Crystal & Symmetry & Case & lab value & Method & Remark & Result \\
\hline
rhombohedral GeI₃ & No. 148 & at p = 2 GPa & - & PBE0 & - & computed smallest direct gap 3.442 eV \\
tetragonal LiBSe₂ & No. 122 & -1.5% [001] uniaxial strain & - & DFT (r2SCAN) & - & computed smallest direct gap 2.347 eV \\
monoclinic C₁₀H₆B₂F₄N₄ & No. 12 & - & - & HSE06+D3(BJ) & - & computed smallest direct gap 5.069 eV \\
MgAgInTe3 & Cm & on the lattice of MgAgGaTe3 & - & GW (G0W0 from r²SCAN) & - & computed smallest direct gap 1.555 eV \\
Mg2V2O7 & P-1 & +1% uniaxial strain along [010] & - & r²SCAN+rVV10 & - & computed smallest direct gap 3.116 eV \\
Fe4TiSi3 & P4/mmm & +2% biaxial strain in the (001) plane, other dimensions held & - & DFT (r2SCAN) & doubtful: the gap is so narrow that the bands may be crossed or inverted & computed smallest direct gap 0.072 eV \\
orthorhombic cesium sodium telluride (Cs₃NaTe₄) & No. 71 & +0.8% [001] uniaxial strain & - & hybrid DFT (HSE06) & - & computed smallest direct gap 1.578 eV; energy relative to the unstrained cell 0.202 meV/atom; uniaxial stress, positive in tension 0.168 GPa \\
tetragonal cadmium lead selenide (CdPb₄Se₅) & No. 139 & +1% biaxial strain parallel to (110) & - & DD-PBE0 & - & computed smallest direct gap 0.898 eV \\
Hf3ZrS8 & R-3m & +2.4% uniaxial strain along [1-100] & - & TASK & - & computed smallest direct gap 1.882 eV \\
monoclinic Cd₃Pb₂Se₃TeS & No. 8 & - & - & BEEF-vdW & - & computed smallest direct gap 1.422 eV \\
ZrTiO4 & P-421m & -1% uniaxial strain along [001] & unstrained ZrTiO4 (alloy, Pbcn): band gap = 3.65 eV (diffuse reflectance at room temperature) & r²SCAN+rVV10 & - & computed smallest direct gap 2.820 eV \\
cubic rubidium lithium bismuth fluoride (Rb₂LiBiF₆) & No. 225 & - & - & hybrid DFT (HSE06) & - & computed smallest direct gap 6.705 eV \\